How well do first-principles methods describe α-Co2SiO4?

### Volume
| source | value | notes |
|---|---|---|
| BLYP | 11.08 Å³/atom | calculated |
| DFT-PBE | 10.59 Å³/atom | calculated |
| hybrid DFT (HSE06) | 10.57 Å³/atom | calculated |
| HSEsol | 10.23 Å³/atom | calculated |
| DFT (r2SCAN) | 10.44 Å³/atom | calculated |
| LAK | 10.75 Å³/atom | calculated |
| PBE0 | 10.56 Å³/atom | calculated |
| vdW-DF3-opt2 | 10.22 Å³/atom | calculated |
| PBE+U | 10.99 Å³/atom | calculated |
| DFT-PBEsol | 9.98 Å³/atom | calculated |
| DFT (LDA) | 9.55 Å³/atom | calculated |
| MS2 | 10.48 Å³/atom | calculated |
| AM05 | 10.01 Å³/atom | calculated |
| RPBE | 11.09 Å³/atom | calculated |
| measured | 10.57 Å³/atom | diffraction |

### Curie-Weiss temperature
| source | value | notes |
|---|---|---|
| r²SCAN+U | -34 K | calculated |
| measured | -65 K | orthorhombic |

### Mean speed of sound
| source | value | notes |
|---|---|---|
| r²SCAN+U | 4.07 km/s | calculated |
| measured | 4.039 km/s | measured elastic constants |

### Formation energy
| source | value | notes |
|---|---|---|
| hybrid DFT (HSE06) | -2.123 eV/atom | calculated |
| DFT (r2SCAN) | -1.929 eV/atom | calculated |
| r²SCAN0 | -2.406 eV/atom | calculated |
| PBE0 | -2.135 eV/atom | calculated |
| r²SCAN+U | -2.073 eV/atom | calculated |
| DFT-PBE | -1.501 eV/atom | calculated |
| HSEsol | -2.142 eV/atom | calculated |
| optB86b-vdW | -1.625 eV/atom | calculated |
| BLYP | -1.623 eV/atom | calculated |
| DFT-PBEsol | -1.526 eV/atom | calculated |
| revPBE | -1.393 eV/atom | calculated |
| r²SCANh | -2.126 eV/atom | calculated |
| DFT (LDA) | -1.717 eV/atom | calculated |
| RPBE | -1.394 eV/atom | calculated |
| measured | -336.2 kcal/mol, or -2.083 eV/atom | formation enthalpy, 298 K |
| measured | -353 kcal/mol, or -2.19 eV/atom | formation enthalpy, single crystal, 298 K |
| measured | -1412 kJ/mol, or -2.0906 eV/atom | formation enthalpy, olivine, 298.15 K |

### Density
| source | value | notes |
|---|---|---|
| DFT (r2SCAN) | 4.77 g/cm³ | calculated |
| r²SCAN+U | 4.7 g/cm³ | calculated |
| measured | 4.63 g/cm³ | orthorhombic, 298 K |

### Shear modulus
| source | value | notes |
|---|---|---|
| PBE+U | 51.2 GPa | calculated |
| DFT (r2SCAN) | 60 GPa | calculated |
| r²SCAN+U | 62 GPa | calculated |
| DFT (LDA) | 56.2 GPa | calculated |
| HSEsol | 69.3 GPa | calculated |
| hybrid DFT (HSE06) | 64.3 GPa | calculated |
| PBE0 | 65 GPa | calculated |
| B3LYP | 54.3 GPa | calculated |
| DFT-PBEsol | 54.2 GPa | calculated |
| r²SCANh | 66.5 GPa | calculated |
| r²SCAN+D4 | 62 GPa | calculated |
| r²SCAN0 | 66.1 GPa | calculated |
| r²SCAN+rVV10 | 63.7 GPa | calculated |
| measured | 62 GPa | ultrasonic resonance |